DFT results

ordered In₀.₈Ga₀.₂Sb (space group Imm2), (001)-plane biaxial strain: +2.4%, cell clamped out of plane by PET-OMAD-S (machine-learned potential) (remark: without LO-TO splitting) -> highest Γ-point phonon frequency 183 cm-1
TiS (space group Cmcm) by BEEF-vdW -> formation energy per atom -1.42 eV per atom; vs experiment: TiS (P63/mmc): formation enthalpy = -1.398 eV/atom (thermochemical tables of Kubaschewski et al.)
Sc₃CoNi₂ (space group P4/mmm) by PBEsol+DMFT -> largest long-lived d-shell local moment in the paramagnetic state 0.293 μB, largest instantaneous d-shell magnetic moment 1.451 μB, QP mass enhancement 1.274
BaFeZnF6 (space group P312) by M05-2X -> calculated band-gap energy 7.37 eV
ordered Ta₀.₅Nb₀.₅W₀.₅Mo₁.₅ (space group Pm) by GGA-PBEsol (remark: doubtful: it relaxed to a cell whose proportions differ from the given one's by over 8%) -> longitudinal sound speed in the polycrystalline material 5.638 km s⁻¹, polycrystalline shear wave velocity 2.950 km s⁻¹, elastic Debye temperature θD 389.6 K
tau-MnAl (space group P4/mmm) by PBEsol+DMFT -> largest long-lived d-shell local moment in the paramagnetic state 2.509 μB, largest instantaneous d-shell magnetic moment 2.934 μB
Ti6Au4InPb (space group I4/mmm) by MACE-MPA-0 (machine-learned potential) -> bulk modulus K 110 GPa
GdCuMnGe2 (space group I-4m2), -1.2% biaxial strain in the (100) plane by SevenNet-l3i5 (machine-learned potential) -> ΔE vs. the undeformed cell 1.771 meV/atom, average in-plane stress (σxx + σyy)/2 (tensile > 0) -1.386 GPa
Ba2HfS2Se2 (space group I4/mmm) by GGA-PBEsol -> lowest q = 0 optical phonon frequency ν_opt (minus sign if imaginary) 58.75 cm-1, mean phonon thermal conductivity κph at a temperature of 300 K 1.889 W/(m·K), κL perpendicular to c at 300 K 2.222 W/(m·K), lattice thermal conductivity κL along c at 300 K 1.222 W/(m·K), mean phonon thermal conductivity κph at 300 K, excluding phonon-isotope scattering 1.898 W/(m·K)
Ba4Se3Te (space group Pmmm) by r²SCAN -> lowest q = 0 optical phonon frequency ν_opt (minus sign if imaginary) 48.07 cm-1, mean phonon thermal conductivity κph at a temperature of 300 K 3.982 W/(m·K), mean phonon thermal conductivity κph at 300 K, excluding phonon-isotope scattering 4.033 W/(m·K)
SbP3 (space group R3) by GW (G0W0 from PBEsol) -> calculated smallest direct gap 1.278 eV
Ta3TiV2C6 (space group P4mm) by r²SCAN -> formation energy per atom -0.72 eV per atom
BaAl₄Ge₂Si (space group P4/mmm) by GGA-PBEsol -> room-temperature resistivity 26.8 micro-ohm cm
CaMg₂Bi₂ (space group P-3m1), pressure: 1 GPa by r²SCAN -> atomic volume 29.3 A^3/atom; vs experiment: CaMg2Bi2 (P-3m1) at ambient pressure: volume = 29.76 Å³/atom (diffraction)
La4Pd2Zn2BC (space group I4/mmm), +2.4% uniaxial strain along [100] by GGA-PBEsol -> lowest q = 0 optical phonon frequency ν_opt (minus sign if imaginary) -30.43 cm-1
BaScLiSSe₂ (space group Cmcm), (100)-plane biaxial strain: +2% by r²SCAN -> largest S–ligand distance in the first coordination shell 2.687 angstrom, lattice strain Δd/d0 of the (100) planes -1.121 %